Computed values

MgCdS2 (I-42d) by r2SCANh -> calculated energy gap 3.31 eV
Te6BrCl2 (Cm) by HSE06+D3 -> calculated smallest direct gap 1.09 eV, density 5.59 g/cm^3
trigonal Pt₂RhTe₄ (P-3m1, No. 164) by r2SCAN+rVV10 -> formation enthalpy -0.32 eV per atom
Ba3Cr2O8 (R-3m) by r2SCAN -> reaction energy for O₂ evolution 5.06 eV per molecule, mass of O₂ liberated in step 1 per unit mass of starting material 3.1 %
triclinic ZnGe₂P₂ (P1, No. 1) by r2SCAN -> calculated smallest direct gap 1.43 eV
cubic ScMoF₆ (Fm-3m, No. 225) by r2SCAN+U -> cell volume per atom 16.9 Å^3/atom
orthorhombic Mn₅Au₃Ga (Amm2, No. 38) by PBE, unrelaxed -> mean altermagnetic band splitting calculated with PBE 0.020 eV, max. AM spin splitting (DFT-PBE) 0.29 eV, PBE current spin polarization along the optimal direction 1 %, maximum site-resolved magnetic moment calculated with PBE 3.64 Bohr magnetons
cubic MnCo₄Al₃ (Im-3m, No. 229) by r2SCAN+rVV10 -> largest atomic magnetic moment 3.04 Bohr magnetons, saturation magnetic polarisation Js 0.55 T, spin polarization ratio at the Fermi energy (absolute value) 28 %, energy of the lowest non-ferromagnetic order relative to the ferromagnetic state 36 meV per magnetic atom
orthorhombic Li₃AuS₂ (Ibam, No. 72) by r2SCAN -> cell volume per atom 17.1 Å^3/atom [measured: volume 17.04 Å³/atom (153 K, diffraction)]
orthorhombic YAlSe₃ (Pnma, No. 62) by r2SCAN+rVV10 -> cell volume per atom 28.6 Å^3/atom
CuPtO2 (Pmna) by r2SCAN -> largest atomic magnetic moment 0.58 Bohr magnetons, saturation magnetic polarisation Js 0.00 T, energy of the lowest non-ferromagnetic order relative to the ferromagnetic state -33 meV per magnetic atom
AcCuS2 (Pnma) by r2SCAN -> net magnetic moment μ 0.00 Bohr magnetons per atom
monoclinic Ge₂RuI₆ (C2/m, No. 12) by HSE06 -> calculated energy gap 1.26 eV
orthorhombic Lu₃PS₃ (Pmmm, No. 47) by HSE06 -> calculated energy gap 0.90 eV
Mn2GeTe3 (R-3m) by r2SCAN+rVV10 -> net magnetic moment μ 0.00 Bohr magnetons per atom
Gd3Si5 (P-62m) by PBE -> formation enthalpy -0.69 eV per atom